DFT results

According to r²SCAN+SOC, Zn4CdTe5 (R3m) has a computed smallest direct gap of 1.156 eV.

At the PBEsol+U+D4 level, Cu2CaSiTe4 (I-42m) (remark: without LO-TO splitting) shows a highest zone-center phonon frequency of 368 cm-1.

According to GGA-PBEsol, GaIrRuCa2Si (Pmm2) (strained +6.75% in shear between [010] and [100]) (remark: without LO-TO splitting) has a highest zone-center phonon frequency of 366 cm-1.

At the BEEF-vdW level, Si4C3Ge (I-42m) shows a computed band gap of 0.3 eV.

At the HSE06+D3 level, 1T-tin diselenide (strained +1.5% in shear between [11-20] and [1-100]) shows a lowest optical phonon at the zone centre (negative if imaginary) of 117.1 cm⁻¹.

According to GGA-PBEsol, SrCo2As2 (I4/mmm) has a net magnetic moment of 0.2 μB/atom.

At the HSE level, silver aluminum sulfide (P-4m2) shows a formation energy of -0.9 eV/atom.

According to r²SCAN, SiGe3 (R3m) (ε_biax = +3% in the (0001) plane, all other strains zero) has a computed band gap of 0.2 eV.

At the GGA-PBEsol level, In3CoNi2 (Cmmm) shows a bulk modulus of 123 GPa.

According to AFQMC, MgCN2 (R-3m) has a cohesive energy of 5.382 eV/atom.

According to evGW0@r²SCAN, vacancy-ordered double perovskite cesium hafnium bromide (Fm-3m) has a computed band gap of 6.1 eV.

At the GGA-PBEsol level, VWSiGe3 (Cm) (remark: without LO-TO splitting) shows a highest zone-center phonon frequency of 345 cm-1.

At the r²SCAN+rVV10 level, WMo3S4Se4 (P1) shows a formation energy of -0.9 eV/atom.

At the PET-MAD-S 1.6 (machine-learned potential) level, 9R perovskite barium metasilicate ([1-100] axis strained uniaxially by -4.5%) shows an energy relative to the unstrained cell of 19.29 meV/atom and a uniaxial stress, positive in tension of -11.87 GPa.

According to EV93, Bi2KCsO5 (P1) has a computed band gap of 1.5 eV.

At the r²SCAN level, CaPb3F8 (Pm-3m) shows a bulk modulus of 80 GPa.

At the SevenNet-l3i5 (machine-learned potential) level, PbSnHf4As6 (I-42m) (biaxial ε∥ = -0.8%, (100) plane) (remark: without LO-TO splitting) shows a highest zone-center phonon frequency of 227 cm-1.

According to MGGAC, CsRbInGaO4 (I-4) has a hole mass (harmonic mean over directions) of 2.399 m_e.

According to GGA-PBEsol, TaHf2C2N (I4mm) has a resistivity times mean free path, ρλ (in the basal plane) of 8.824 10⁻¹⁶ Ω m², a resistivity times mean free path, ρλ (along c) of 16.65 10⁻¹⁶ Ω m², a Poisson's ratio (Hill average) of 0.214, a longitudinal speed of sound in a polycrystal of 6.361 km/s, a transverse speed of sound in a polycrystal of 3.836 km/s and an elastic Debye temperature of 559.2 K.

As measured, Lu2Si2O7 (C2/m) has a volume of 12.51 Å³/atom (293 K, diffraction). According to HSE, thortveitite-type lutetium pyrosilicate has a volume of 13 Å³/atom.

According to optB88-vdW, MoVN2 (Pnnm) (remark: doubtful: it includes the strain energy of another functional's geometry) has a formation energy of -1.2 eV/atom.

At the GGA-PBEsol level, Al2V6NbTa3 (R3m) shows a longitudinal speed of sound in a polycrystal of 5.616 km/s, a transverse speed of sound in a polycrystal of 2.868 km/s and an elastic Debye temperature of 389.6 K.

As measured, unstrained Ga2O3 (β, C2/m) has a band gap of 4.8 eV (298 K). According to evGW0@PBEsol, gallium oxide (Pbcn) ([001] axis strained uniaxially by -1%) has a computed band gap of 4.5 eV.

At the rVV10 level, Ge2BiNbO6 (R3) shows an elastic constant C13 of 24.86 GPa, an elastic constant C33 of 25.68 GPa, an elastic constant C44 of 12.57 GPa and a Poisson's ratio (Hill average) of 0.294.